Computed values

At the DFT (LDA) level, a sodium-on-titanium substitution (site 3 of 3) in rhombohedral Ti₅Al₂C₃ (#166) (1 in 20) shows a density of states within about 0.4 eV of the Fermi level of 0.428 states/eV per atom.
According to DFT-PBEsol, Zn substituting for Pd (11-fold site) in Ca2Pd6Ga (C2/m) (1 in 24) has a density of states within about 0.4 eV of the Fermi level of 0.375 states/eV per atom.
According to DFT-r2SCAN, a selenium-on-phosphorus substitution in tetragonal Y₂Rh₅P₂ (#123) (1 in 8) has a density of states within about 0.4 eV of the Fermi level of 0.435 states/eV per atom.
According to DFT-PBEsol, orthorhombic BaLaGe₂ (#63) has a density of states within about 0.4 eV of the Fermi level of 0.677 states/eV per atom.
At the DFT-r2SCAN level, a silver-on-copper substitution in tetragonal Ca₃Ni₄Cu₄ (#121) (1 in 12) shows a density of states within about 0.4 eV of the Fermi level of 0.654 states/eV per atom.
At the DFT-r2SCAN level, a copper-on-calcium substitution in cubic Ca₆VO₈ (#225) (1 in 12) (remark: doubtful: the average over energy may be far from the value at the Fermi level itself, and can even change the other way) shows a density of states within about 0.4 eV of the Fermi level of 0.136 states/eV per atom.
According to SCAN, orthorhombic MgHfZnCd (#47) has a density of states within about 0.4 eV of the Fermi level of 0.387 states/eV per atom.
At the DFT-PBEsol level, a neutral silicon-site vacancy (site 2 of 3) in orthorhombic Y₂Ir₃AuSi₄ (#21) (40-atom cell) shows a density of states within about 0.4 eV of the Fermi level of 0.565 states/eV per atom.
At the DFT (LDA) level, rhombohedral Sc₂AsSe (#166) shows a density of states within about 0.4 eV of the Fermi level of 0.433 states/eV per atom.
At the DFT-PBEsol level, Zr substituting for Sr (site 1 of 2) in Sr2IrZn (R3m) (1 in 14) shows a density of states within about 0.4 eV of the Fermi level of 0.618 states/eV per atom.
According to DFT-r2SCAN, a neutral V vacancy (site 1 of 2) in RbVSe2 (Fddd) (32-atom cell) (remark: doubtful) has a density of states within about 0.4 eV of the Fermi level of 0.344 states/eV per atom, a spin polarisation near the Fermi level of 26.05 %, a net spin moment of the cell of 6.183 μB and a largest spin moment on one atom of 1.816 μB.
According to DFT-HSE06, TiPdGe (P-62m) has a density of states within about 0.4 eV of the Fermi level of 0.371 states/eV per atom.
At the DFT-PBEsol level, a neutral tantalum-site vacancy in tetragonal TaPt₆Ga (#123) (32-atom cell) shows a density of states within about 0.4 eV of the Fermi level of 0.517 states/eV per atom.
At the r²SCAN+rVV10+SOC level, Ag substituting for Au (next to 12 Au) in PdAu7 (Fm-3m) (14.3% Ag) shows a density of states within about 0.4 eV of the Fermi level of 0.305 states/eV per atom.
At the DFT-r2SCAN level, tetragonal FeAlGe (#131) shows a density of states within about 0.4 eV of the Fermi level of 0.605 states/eV per atom.
At the DFT-PBEsol level, Fe3Ge (Pm-3m) shows a density of states within about 0.4 eV of the Fermi level of 0.936 states/eV per atom, a spin polarisation near the Fermi level of -54.30 % and a largest spin moment on one atom of 2.147 μB. In the lab, it shows an ordered moment of 2.2 μB (for Fe, magnetization and Mossbauer spectroscopy).
According to DFT-PBEsol, tetragonal ordered Sr₀.₇₅Ca₀.₂₅Zn (#123) has a density of states within about 0.4 eV of the Fermi level of 0.680 states/eV per atom.
According to DFT-PBEsol, a neutral Ti vacancy in TiVN (P3m1) (27-atom cell) has a density of states within about 0.4 eV of the Fermi level of 0.674 states/eV per atom.
According to DFT-PBEsol, an indium-on-iron substitution (site 4 of 4) in cubic Fe₁₃Ge₃ (#221) (1 in 26) has a density of states within about 0.4 eV of the Fermi level of 0.853 states/eV per atom, a spin polarisation near the Fermi level of -10.90 %, a net spin moment of the cell of 50.09 μB and a largest spin moment on one atom of 2.488 μB.
According to DFT (LDA), a molybdenum-on-niobium substitution (site 2 of 2) in hexagonal Ta₂Nb₃CN₄ (#187) (1 in 12) has a density of states within about 0.4 eV of the Fermi level of 0.265 states/eV per atom.
According to rVV10, Mg14AgIn (P4/mmm) has a density of states within about 0.4 eV of the Fermi level of 0.423 states/eV per atom.
At the mBEEF level, a neutral vanadium-on-tantalum antisite defect (site 2 of 2) in hexagonal Ta₂NbV₃N₆ (#174) (36-atom cell) shows a density of states within about 0.4 eV of the Fermi level of 0.272 states/eV per atom.
At the DFT-PBEsol level, a neutral chromium-site vacancy in cubic Cr₄GeSe₈ (#216) (26-atom cell) shows a density of states within about 0.4 eV of the Fermi level of 0.341 states/eV per atom, a spin polarisation near the Fermi level of 64.17 %, a net spin moment of the cell of 16.87 μB and a largest spin moment on one atom of 2.697 μB.
At the revTPSS level, hexagonal AuAg₂ (#189) shows a density of states within about 0.4 eV of the Fermi level of 0.276 states/eV per atom.
At the HSE12 level, a europium-on-strontium substitution in tetragonal Sr₂RhPt₃Si₄ (#115) (1 in 8) shows a density of states within about 0.4 eV of the Fermi level of 0.313 states/eV per atom, a spin polarisation near the Fermi level of 0.58 %, a net spin moment of the cell of 7.151 μB and a largest spin moment on one atom of 6.932 μB.
According to MS-PBEl, orthorhombic YbMgGe (#62) has a density of states within about 0.4 eV of the Fermi level of 0.131 states/eV per atom.
According to DFT (LDA), tetragonal Sn₆GaBi (#123) has a density of states within about 0.4 eV of the Fermi level of 0.562 states/eV per atom.
At the DFT-PBEsol level, a neutral Pt vacancy (site 1 of 3) in Pt5Cu (Cmmm) (36-atom cell) shows a density of states within about 0.4 eV of the Fermi level of 1.113 states/eV per atom.
According to DFT (LDA), Au (Im-3m) has a density of states within about 0.4 eV of the Fermi level of 0.280 states/eV per atom.
According to PBEsol+SOC, a copper-on-silicon substitution in 1T-silicon ditelluride (#164) (1 in 9) has a density of states within about 0.4 eV of the Fermi level of 0.456 states/eV per atom.
At the DFT (LDA) level, a neutral ruthenium-site vacancy in tetragonal RuCo₂NiAl₄ (#123) (32-atom cell) shows a density of states within about 0.4 eV of the Fermi level of 0.532 states/eV per atom.
At the DFT-r2SCAN level, a neutral iron-site vacancy in tetragonal HfFe₂B₂ (#139) (40-atom cell) shows a density of states within about 0.4 eV of the Fermi level of 0.398 states/eV per atom, a spin polarisation near the Fermi level of -4.38 %, a net spin moment of the cell of 2.289 μB and a largest spin moment on one atom of 2.256 μB.